CdZnH2F2 [Cmmm]
functional: PBEsol
ρ: 5.240 g/cm3
average nearest-neighbor distance ⟨dNN⟩: 1.890 angstrom
lattice constant a: 5.982 angstrom
unit cell dimension b: 7.300 angstrom
cell length c: 3.161 angstrom
Cd-site bond length averaged over the 6 nearest neighbours: 2.167 angstrom

ordered Cd0.5Zn0.5Se [R3m]
functional: LDA
ΔHf: -0.57 eV/atom

Co4HfZrSi4 [Cmmm]
functional: PET-OMat-S (machine-learned potential)
lowest optical phonon frequency at Γ (imaginary shown as negative): 98.46 cm⁻¹

Au3Zn [Pm-3m]
functional: LDA
calculated bandgap: 0.00 eV

L12 Ni3Fe, (001) in-plane biaxial strain of +1%
functional: EAM (force field)
volume per atom: 11.2 Å³ per atom
measured: unstrained Ni3Fe (Pm-3m): volume 11.14 Å³/atom (diffraction)

MnCo3 [Pm-3m]
functional: MEAM (force field)
volume per atom: 11.2 Å³ per atom

ordered GeS1.75Se0.25 [R3m]
functional: PBE
ΔHf: -0.18 eV/atom

Ge2SiN4 [Pm], under uniaxial strain of +2% in the [010] direction
functional: PBE
calculated lowest direct bandgap: 3.149 eV

Ag2Au3Cl4Br [R3m]
functional: PBE
ΔHf: -0.12 eV/atom

YAl5N6 [P3m1], (11-20) in-plane biaxial strain of +3%
functional: PBE
conduction-band effective mass: 0.33 m_e

NiTa2 [Fm-3m]
functional: EAM (force field)
volume per atom: 16.7 Å³ per atom
measured: NiTa2 (I4/mcm): volume 15.55 Å³/atom (diffraction)

W2S3Se [P-3m1]
functional: PBE0@PBE
calculated bandgap: 1.77 eV